Calculated properties

compound; symmetry; case; measured; method; remark; result
alpha-quartz GeO2; #152; [1-100] axis strained uniaxially by -0.75%; unstrained GeO2 (P3221): volume = 13.53 Å³/atom (diffraction); DFT-PBEsol; -; average volume per atom 14 A^3/atom
Ag2InSbSe4; #39; -; -; DFT-PBEsol; -; energy difference ΔE with respect to the I-4 ordered configuration -12.21 meV per atom
HfCrRuAl; #216; +2.4% (111) biaxial strain, out-of-plane dimension fixed; -; DFT-PBEsol; doubtful: the k-mesh, or the interpolation on it, may be too coarse; magnetic moment 0.7 μB/atom
Sn2TiO4; #135; +3% strain along the [110] axis, no transverse cell relaxation; -; PET-OMAD-S (machine-learned potential); -; "strain energy 4.545 meV per atom; tension-positive uniaxial stress 3.017 GPa"
MgCdCu3Sn; #186; at the lattice parameters of MgCdCu3Ga; -; hybrid DFT (HSE06); -; DOS within ~0.4 eV of E_F 0.205 states/eV per atom
SrMgSn2O6; #146; -; -; MS1; -; average electron effective mass 0.31 mₑ
TaNbWMo; P-43m; -; -; hybrid DFT (HSE06); -; DOS within ~0.4 eV of E_F 0.631 states/eV per atom
orthorhombic BeSiN2; Pna21; -1% biaxial strain in the (010) plane; -; DD-r2SCANH; -; calculated smallest valence-to-conduction band gap at the same k-point 7.635 eV
HgMn6S7; #119; -; -; MACE-MPA-0 (machine-learned potential); -; lowest optical-branch frequency at the BZ center (negative for an imaginary mode) 25.45 cm⁻¹
Hf3GaC; #221; -; -; DFT-PBEsol; -; bulk modulus K 161 GPa
CoV; #221; -; -; hybrid DFT (HSE06); -; calculated E_gap 0.0 eV
TaW3S7Te; #156; [11-20] axis strained uniaxially by -1.5%; -; r2SCAN+D3(BJ); -; average volume per atom 19 A^3/atom